{"formula": "WIrCu4", "sg": "F-43m", "xc": "LDA", "Poisson's ratio (Hill)": 0.314, "isotropic aggregate VP [km s⁻¹]": 5.506, "polycrystalline transverse sound velocity [km s⁻¹]": 2.866, "elastic-constant Debye temperature TD [K]": 419.0}
{"formula": "Hf7Te", "sg": "Fm-3m", "xc": "BEEF-vdW", "Poisson's ratio (Hill)": 0.302, "isotropic aggregate VP [km s⁻¹]": 3.660, "polycrystalline transverse sound velocity [km s⁻¹]": 1.951, "elastic-constant Debye temperature TD [K]": 231.4}
{"formula": "W3Pt", "sg": "Pm-3n", "xc": "r2SCAN", "Poisson's ratio (Hill)": 0.345, "isotropic aggregate VP [km s⁻¹]": 4.869, "polycrystalline transverse sound velocity [km s⁻¹]": 2.369, "elastic-constant Debye temperature TD [K]": 316.1}
{"formula": "TaRuFeIn", "sg": "F-43m", "xc": "HSE06", "Poisson's ratio (Hill)": 0.255, "isotropic aggregate VP [km s⁻¹]": 5.712, "polycrystalline transverse sound velocity [km s⁻¹]": 3.277, "elastic-constant Debye temperature TD [K]": 439.8}
{"formula": "Cs2SiH6", "sg": "Fm-3m", "xc": "PBEsol", "Poisson's ratio (Hill)": 0.287, "isotropic aggregate VP [km s⁻¹]": 3.049, "polycrystalline transverse sound velocity [km s⁻¹]": 1.667, "elastic-constant Debye temperature TD [K]": 219.1}
{"formula": "antifluorite lithium selenide", "xc": "optB88-vdW", "Poisson's ratio (Hill)": 0.190, "isotropic aggregate VP [km s⁻¹]": 4.980, "polycrystalline transverse sound velocity [km s⁻¹]": 3.081, "elastic-constant Debye temperature TD [K]": 385.6}
{"formula": "Sc4PbTe3", "sg": "Pm-3m", "xc": "GAM", "Poisson's ratio (Hill)": 0.311, "isotropic aggregate VP [km s⁻¹]": 3.752, "polycrystalline transverse sound velocity [km s⁻¹]": 1.964, "elastic-constant Debye temperature TD [K]": 218.9}
{"formula": "LiPd2", "sg": "Fd-3m", "xc": "LDA", "Poisson's ratio (Hill)": 0.294, "isotropic aggregate VP [km s⁻¹]": 5.142, "polycrystalline transverse sound velocity [km s⁻¹]": 2.777, "elastic-constant Debye temperature TD [K]": 368.6}
{"formula": "GaP", "sg": "Pa-3", "case": "on the lattice of GaAs", "xc": "r2SCAN", "Poisson's ratio (Hill)": 0.089, "isotropic aggregate VP [km s⁻¹]": 5.344, "polycrystalline transverse sound velocity [km s⁻¹]": 3.589, "elastic-constant Debye temperature TD [K]": 422.5, "measured": "unstrained GaP (F-43m): Poisson's ratio = 0.305 (298 K), longitudinal speed of sound = 6.33 km/s, transverse speed of sound = 3.75 km/s; unstrained GaP (zincblende, F-43m): Debye temperature = 450 K (0 K)"}
{"formula": "Cd3PbTe4", "sg": "P-43m", "xc": "PBEsol", "Poisson's ratio (Hill)": 0.440, "isotropic aggregate VP [km s⁻¹]": 2.705, "polycrystalline transverse sound velocity [km s⁻¹]": 0.886, "elastic-constant Debye temperature TD [K]": 89.85}
{"formula": "TlVN2", "sg": "Fd-3m", "xc": "SG4", "Poisson's ratio (Hill)": 0.405, "isotropic aggregate VP [km s⁻¹]": 4.647, "polycrystalline transverse sound velocity [km s⁻¹]": 1.857, "elastic-constant Debye temperature TD [K]": 242.9}
{"formula": "zinc-blende CdSe", "sg": "F-43m", "xc": "r2SCAN", "Poisson's ratio (Hill)": 0.366, "isotropic aggregate VP [km s⁻¹]": 3.631, "polycrystalline transverse sound velocity [km s⁻¹]": 1.667, "elastic-constant Debye temperature TD [K]": 182.2, "measured": "CdSe (P63mc): Poisson's ratio = 0.37, longitudinal speed of sound = 3.68 km/s (polycrystal, 295 K, ultrasonic pulse-echo), transverse speed of sound = 1.54 km/s (300 K), Debye temperature = 181.7 K (at 0 K)"}
{"formula": "Ge7Sn", "sg": "P-43m", "xc": "LDA", "Poisson's ratio (Hill)": 0.212, "Vickers hardness (empirical model) [GPa]": 7.200, "isotropic aggregate VP [km s⁻¹]": 4.821, "polycrystalline transverse sound velocity [km s⁻¹]": 2.914, "elastic-constant Debye temperature TD [K]": 336.4}
{"formula": "TiFeAs", "sg": "P-62m", "xc": "r2SCAN", "Poisson's ratio (Hill)": 0.282, "isotropic aggregate VP [km s⁻¹]": 6.733, "polycrystalline transverse sound velocity [km s⁻¹]": 3.710, "elastic-constant Debye temperature TD [K]": 519.7}
{"formula": "CrIr", "sg": "P4/mmm", "xc": "r2SCAN", "Poisson's ratio (Hill)": 0.261, "isotropic aggregate VP [km s⁻¹]": 6.130, "polycrystalline transverse sound velocity [km s⁻¹]": 3.488, "elastic-constant Debye temperature TD [K]": 492.4}
{"formula": "Cs2KInF6", "sg": "Fm-3m", "case": "on the lattice of Cs2KNiF6", "xc": "r2SCAN", "Poisson's ratio (Hill)": 0.340, "isotropic aggregate VP [km s⁻¹]": 4.586, "polycrystalline transverse sound velocity [km s⁻¹]": 2.260, "elastic-constant Debye temperature TD [K]": 290.0}
{"formula": "Mo7Ru", "sg": "Im-3m", "case": "on the lattice of V7Ru", "xc": "HSE06", "Poisson's ratio (Hill)": 0.332, "isotropic aggregate VP [km s⁻¹]": 8.062, "polycrystalline transverse sound velocity [km s⁻¹]": 4.040, "elastic-constant Debye temperature TD [K]": 574.5}
{"formula": "PuGe3", "sg": "Pm-3m", "xc": "r2SCAN", "remark": "not the ground state; doubtful", "Poisson's ratio (Hill)": 0.307, "isotropic aggregate VP [km s⁻¹]": 3.622, "polycrystalline transverse sound velocity [km s⁻¹]": 1.909, "elastic-constant Debye temperature TD [K]": 236.2}
{"formula": "Hf3AuN", "sg": "Pm-3m", "xc": "PBEsol", "Poisson's ratio (Hill)": 0.291, "isotropic aggregate VP [km s⁻¹]": 4.585, "polycrystalline transverse sound velocity [km s⁻¹]": 2.489, "elastic-constant Debye temperature TD [K]": 324.8}
{"formula": "Cu7Cd", "sg": "Fm-3m", "xc": "PBEsol", "Poisson's ratio (Hill)": 0.375, "isotropic aggregate VP [km s⁻¹]": 4.642, "polycrystalline transverse sound velocity [km s⁻¹]": 2.075, "elastic-constant Debye temperature TD [K]": 300.8}
{"formula": "cubic perovskite BaNbO3", "sg": "Pm-3m", "xc": "WC", "Poisson's ratio (Hill)": 0.269, "isotropic aggregate VP [km s⁻¹]": 6.936, "polycrystalline transverse sound velocity [km s⁻¹]": 3.900, "elastic-constant Debye temperature TD [K]": 540.7}
{"formula": "CaSiS3", "sg": "Pm-3m", "xc": "HSE06", "Poisson's ratio (Hill)": 0.263, "isotropic aggregate VP [km s⁻¹]": 7.080, "polycrystalline transverse sound velocity [km s⁻¹]": 4.016, "elastic-constant Debye temperature TD [K]": 496.7}
{"formula": "Ti6InBi", "sg": "Pm-3", "xc": "r2SCAN", "Poisson's ratio (Hill)": 0.387, "isotropic aggregate VP [km s⁻¹]": 4.694, "polycrystalline transverse sound velocity [km s⁻¹]": 2.012, "elastic-constant Debye temperature TD [K]": 257.1}
{"formula": "FeAlGe", "sg": "Pnma", "xc": "r2SCAN", "Poisson's ratio (Hill)": 0.253, "isotropic aggregate VP [km s⁻¹]": 6.360, "polycrystalline transverse sound velocity [km s⁻¹]": 3.660, "elastic-constant Debye temperature TD [K]": 513.8}